1. SrHgCu2As2 (P-3m1): BEEF-vdW density of states within about 0.2 eV of the Fermi energy 0.330 states/eV per atom
2. CsClF₆ (R3̄): DFT (PBEsol) (remark: doubtful) m_e* 3.02 m_e
3. Ni₂Bi (Fd3̄m): hybrid DFT (HSE06) ΔE_f 0.2 eV per atom
4. NbAgCo4 (F-43m): DFT-LDA (remark: doubtful) net magnetic moment μ 0.4 μ_B/atom
5. K₅AuO₂S (P4/mmm): MACE-MPA-0+D3(BJ) (machine-learned potential) frequency of the lowest Γ-point optical mode (negative values denote imaginary frequencies) 54.38 cm⁻¹
6. CdSn₄S₂Se₃ (R3m): DFT (r2SCAN) ΔE_f -0.4 eV per atom
7. half-Heusler CuMgBi: DFT (PBEsol) ΔE_f -0.1 eV per atom
8. CaAlPO (P6₃mc): DFT (r2SCAN) calculated lowest direct band-gap energy E_dir 3.489 eV
9. SnC₂N₂O₂ (P1̄): mBJ m_e* 2.01 m_e
10. LiCdPTe₄ (I4̄): HSE12 calculated lowest direct band-gap energy E_dir 2.214 eV
11. W₂Nb₂Ge₃Si₅ (P4mm): hybrid DFT (HSE06) calculated electronic band gap 0.0 eV
12. TiNbAl2 (Fm-3m): PET-OMAD-S (machine-learned potential) V/N 16 A^3/atom
13. wurtz-stannite copper zinc silicon sulfide, -1.5% biaxial strain parallel to (001): PET-MAD-S 1.6 (machine-learned potential) V/N 18 A^3/atom [lab value: unstrained Cu2ZnSiS4 (Pmn21): volume 18.26 Å³/atom (296 K, diffraction)]
14. SrScS₂Cl (C2/m): DD-r²SCANH calculated lowest direct band-gap energy E_dir 4.193 eV
15. half-Heusler TiPdGe: DFT (PBEsol) frequency of the lowest Γ-point optical mode (negative values denote imaginary frequencies) 208.6 cm⁻¹, orientationally averaged electronic relative permittivity ε_r,∞ 21.49, isotropically averaged refractive index n(λ → ∞) 4.636, linear birefringence (e-ray index minus o-ray index) 0.000
16. Ba₂ScTaO₆ (P4/mmm): DFT (PBEsol) V/N 14 A^3/atom